{"formula": "ordered HfTa2.5Nb0.5C3", "sg": "R3m, rhombohedral", "case": "middle pair", "xc": "r2SCAN", "electronic DOS in a window of about ±0.4 eV centered on the Fermi energy [states/eV per atom]": 0.389, "pair binding energy (negative = bound) [eV]": 0.078}
{"formula": "copper", "sg": "R-3m, rhombohedral", "case": "(0001) surface, film thickness 12.4 Å", "measured": "Cu (phase not stated): work function = 4.65 eV (polycrystal or average over low-index faces)", "xc": "LDA", "remark": "doubtful: the k-mesh, or the interpolation on it, may be too coarse", "work function [eV]": 5.27}
{"formula": "Hf3Si2", "sg": "P4/mbm, tetragonal", "case": "point defect Y_Hf (6-fold site), 1 out of 18", "xc": "LAK", "electronic DOS in a window of about ±0.4 eV centered on the Fermi energy [states/eV per atom]": 0.594}
{"formula": "TiNb2Cu", "sg": "P4mm", "case": "(110) surface, 4.6 Å film", "xc": "optB88-vdW", "computed VBM–CBM gap [eV]": 0.00}
{"formula": "LiCNS", "sg": "Pnma, orthorhombic", "xc": "HSE06", "computed VBM–CBM gap [eV]": 4.82}
{"formula": "ordered TiCl1.5I1.5", "sg": "P-62m, hexagonal", "xc": "r2SCAN+D3(BJ)", "cell length a [Å]": 6.961, "unit-cell edge length c [Å]": 6.057}
{"formula": "zinc blende gallium antimonide", "sg": "F-43m, cubic", "case": "point defect Ta_Ga, 12.5% Ta doping", "xc": "MS0", "total spin moment per cell [μ_B]": 1.906, "maximum local spin moment [μ_B]": 1.079}
{"formula": "Sc2PdGa3", "sg": "P63/mmc", "case": "(10-10) surface, 13.7 Å film", "xc": "r2SCAN+SOC", "work function [eV]": 3.52}
{"formula": "BaYB12", "sg": "P4/mmm", "case": "neutral Y interstitial, 28-atom cell", "xc": "r2SCAN+rVV10+SOC", "electronic DOS in a window of about ±0.4 eV centered on the Fermi energy [states/eV per atom]": 0.140}
{"formula": "Ta2W4Mo", "sg": "Cm, monoclinic", "case": "(010) surface, film thickness 4.5 Å", "xc": "HSE06", "electronic DOS in a window of about ±0.2 eV centered on the Fermi energy [states/eV per atom]": 0.787}
{"formula": "BeCd3HgS5", "sg": "P1, triclinic", "xc": "PBEsol", "ΔE_f [eV/atom]": -0.61}
{"formula": "BaHfAs2", "sg": "C2/m, monoclinic", "xc": "HISS", "computed VBM–CBM gap [eV]": 0.00}
{"formula": "In5Al2P7", "sg": "P1", "case": "Ga substituting for In (site 3 of 5), 1 in 10", "xc": "HSE06", "computed width of the largest electronic gap close to E_F [eV]": 2.139, "computed energy gap between occupied and unoccupied states [eV]": 2.139}
{"formula": "rubidium hexafluorohafnate", "sg": "P-3m1, trigonal", "case": "(11-20) surface, film thickness 9.1 Å", "xc": "r2SCAN", "average nearest-neighbor distance [Å]": 2.166, "slab thickness d between the centres of the outermost atoms [Å]": 8.803, "separation of the closest pair of atoms [Å]": 1.948}
{"formula": "Sb2SeTe2", "sg": "Pnma", "case": "neutral Sb vacancy (2-fold site), 40-atom cell", "xc": "PBEsol", "computed energy gap between occupied and unoccupied states [eV]": 0.000}
{"formula": "Li2Ba2SbBi", "sg": "P-6m2, hexagonal", "case": "(11-20) surface, film thickness 9.8 Å", "xc": "r2SCAN+D4", "VBM depth below vacuum [eV]": 3.25}
{"formula": "SrRh2Sn2", "sg": "P4/nmm, tetragonal", "case": "(100) surface, film thickness 9.0 Å", "xc": "optB88-vdW", "work function [eV]": 3.86}
{"formula": "hexagonal magnesium diboride", "xc": "BEEF-vdW", "electronic DOS in a window of about ±0.4 eV centered on the Fermi energy [states/eV per atom]": 0.218}
{"formula": "rock salt barium oxide", "measured": "shear modulus = 36.7 GPa (rock salt, 280 K, adiabatic, Hill average of single-crystal constants, ultrasonic pulse), C11 = 125.7 GPa (single crystal, 293 K, ultrasonic), C12 = 48.1 GPa (single crystal, 293 K, ultrasonic), C44 = 34 GPa (NaCl structure), Poisson's ratio = 0.297 (isotropic average of measured elastic constants)", "xc": "SevenNet-0 (machine-learned potential)", "modulus of rigidity (Hill average) [GPa]": 31.32, "VRH-averaged elastic modulus E [GPa]": 81.62, "C11 [GPa]": 110.9, "C12 [GPa]": 48.07, "C44 [GPa]": 31.25, "Poisson's ratio (Voigt–Reuss–Hill average)": 0.303}
{"formula": "Cu3Au5In", "sg": "Cm, monoclinic", "xc": "r2SCAN", "electronic DOS in a window of about ±0.4 eV centered on the Fermi energy [states/eV per atom]": 0.275}
{"formula": "La4NiPd3Zn2", "sg": "Cm, monoclinic", "xc": "PBEsol", "mean nearest-neighbour (NN) distance of nickel for a coordination number of 10 [Å]": 2.898, "mean nearest-neighbour (NN) distance of palladium for a coordination number of 10 [Å]": 2.943}
{"formula": "Ti4AuN3", "sg": "P6_3/mmc, hexagonal", "xc": "PET-OMat-S (machine-learned potential)", "C44 [GPa]": 89.45, "Poisson's ratio (Voigt–Reuss–Hill average)": 0.285}
{"formula": "Y4Ir2Pd", "sg": "R-3m", "case": "(10-11) surface, 4.1 Å film", "xc": "HSE06", "remark": "doubtful: it includes the strain energy of another functional's geometry", "E_surf [J m-2]": 1.20}
{"formula": "inverse perovskite Ca3SnO", "case": "point defect Bi_Sn, 12.5% Bi doping", "xc": "r2SCAN+D3(BJ)-ATM", "remark": "doubtful", "total spin moment per cell [μ_B]": 0.497, "maximum local spin moment [μ_B]": 0.009}